Ti2W5 (Fmmm), -1% uniaxial strain along [100]
functional: PBE
electronic DOS in a window of about ±0.2 eV centered on the Fermi energy: 0.840 states/eV per atom

Ti2GeSi3 (C2), -1.5% biaxial strain in the (001) plane
functional: PET-OMat-S (machine-learned potential)
energy relative to the unstrained structure: 5.815 meV/atom
mean in-plane stress (negative in compression): -4.322 GPa

Cs<sub>2</sub>Zn<sub>3</sub>GeAs<sub>4</sub> (#21)
functional: RPBE
computed band gap E<sub>g</sub>: 0.00 eV

CaZrCd<sub>4</sub>Sb<sub>4</sub> (#10)
functional: PBEsol
computed band gap E<sub>g</sub>: 0.00 eV

TaSiC<sub>2</sub> (#186)
functional: TPSS
remark: doubtful: it includes the strain energy of another functional's geometry
E<sub>f</sub>: 0.04 eV per atom

MoWTe<sub>4</sub> (#12), uniaxial [010] strain of +3.6%, laterally clamped
functional: rev-vdW-DF2
remark: doubtful
hole effective mass (harmonic mean over directions): 1.325 mₑ
energy relative to the unstrained structure: 11.76 meV/atom

SnSiC<sub>2</sub> (#160)
functional: PBEsol
E<sub>f</sub>: 0.39 eV per atom

CoNiCuAl (P4mm), on the lattice of PtNiCuAl
functional: SCAN
magnetization M: 0.47 μ_B/atom

TaMo<sub>3</sub>S<sub>8</sub> (#44)
functional: LDA
electronic DOS in a window of about ±0.4 eV centered on the Fermi energy: 0.273 states/eV per atom

CsRbSiBrI<sub>5</sub> (#44), +0.8% (001) biaxial strain
functional: r²SCAN
atomic volume: 41.4 Å3/atom

L12 PdPt<sub>3</sub>
functional: PET-OMat-S (machine-learned potential)
remark: without LO-TO splitting
maximum zone-center phonon frequency (no LO-TO splitting): 195 cm-1

Mo<sub>5</sub>B<sub>6</sub> (#65), +3% (010) biaxial strain
functional: PBEsol
electronic DOS in a window of about ±0.4 eV centered on the Fermi energy: 0.445 states/eV per atom
energy relative to the unstrained structure: 31.18 meV/atom
mean in-plane stress (negative in compression): 16.21 GPa

BaCd<sub>2</sub>P<sub>2</sub> (#164)
functional: r²SCAN
Hill shear modulus: 34.86 GPa
modulus of elasticity (Hill average): 86.64 GPa
elastic stiffness c11: 108.2 GPa
elastic stiffness c12: 31.10 GPa
elastic stiffness c13: 31.70 GPa

Sn<sub>2</sub>Pb<sub>3</sub>SSe<sub>4</sub> (#8)
functional: r²SCAN
calculated density: 7.047 g/cm3
average nearest-neighbor distance: 2.865 Å
lattice parameter a: 13.56 Å
b: 6.082 Å
length of lattice vector c: 9.597 Å
angle β between the conventional lattice vectors a and c: 134.1 °

AgAl<sub>4</sub> (#187), -1% (11-20) biaxial strain
functional: PBEsol
electronic DOS in a window of about ±0.2 eV centered on the Fermi energy: 0.370 states/eV per atom
energy relative to the unstrained structure: 1.486 meV/atom
mean in-plane stress (negative in compression): -1.573 GPa

Ge<sub>2</sub>SbGaTe<sub>5</sub> (#156), +0.8% (0001) biaxial strain
functional: PBE
electronic DOS in a window of about ±0.2 eV centered on the Fermi energy: 0.256 states/eV per atom

CuV<sub>2</sub>S<sub>4</sub> (#227), pressure: 3 GPa
functional: PBEsol
remark: doubtful: the run may have ended in a false, metastable or unconverged electronic or spin state
lattice parameter a: 9.633 Å
calculated density: 4.365 g/cm3
average nearest-neighbor distance: 2.225 Å
minimum distance from V to its nearest neighbors: 2.360 Å
first-shell V bond distance (max.): 2.360 Å
ΔV/V: -3.203 %
measured: CuV2S4 (cubic spinel, Fd-3m) at ambient pressure: a = 9.8 Å; CuV2S4 (spinel, Fd-3m) at ambient pressure: density 4.12 g/cm³ (X-ray density)

Ni<sub>4</sub>GeSi<sub>3</sub> (#6), -3% (001) biaxial strain
functional: PBEsol
remark: doubtful
energy relative to the unstrained structure: 20.33 meV/atom

beta-indium sesquiselenide (#166)
functional: r2SCAN+rVV10
remark: doubtful: it includes the strain energy of another functional's geometry
E<sub>f</sub>: -0.65 eV per atom
measured: In2Se3 (hexagonal): formation enthalpy -326 kJ/mol

Ca<sub>6</sub>AuSiN<sub>2</sub> (#225)
functional: r²SCAN
computed band gap E<sub>g</sub>: 0.00 eV

Ba<sub>2</sub>ZrSnO<sub>6</sub> (#123)
functional: MACE-MPA-0 (machine-learned potential)
remark: without LO-TO splitting
maximum zone-center phonon frequency (no LO-TO splitting): 662 cm-1

Al2PAs (P3m1), at 0.5 GPa
functional: HSE06@PBE
computed minimum direct energy gap: 2.560 eV

thortveitite-type indium digermanate, pressure: 5 GPa
functional: mBJ
computed band gap E<sub>g</sub>: 4.32 eV
measured: In2Ge2O7 (C2/m) at ambient pressure: band gap 4.43 eV

Zr<sub>7</sub>P<sub>4</sub>O<sub>8</sub> (#2)
functional: SevenNet-l3i5 (machine-learned potential)
Hill shear modulus: 42.61 GPa
modulus of elasticity (Hill average): 113.6 GPa
Poisson's ratio from the Hill-averaged bulk and shear moduli: 0.333
longitudinal wave velocity of the polycrystalline aggregate: 5.967 km s⁻¹
S-wave velocity of the polycrystalline material: 2.987 km s⁻¹
Debye temperature derived from elastic moduli: 393.4 K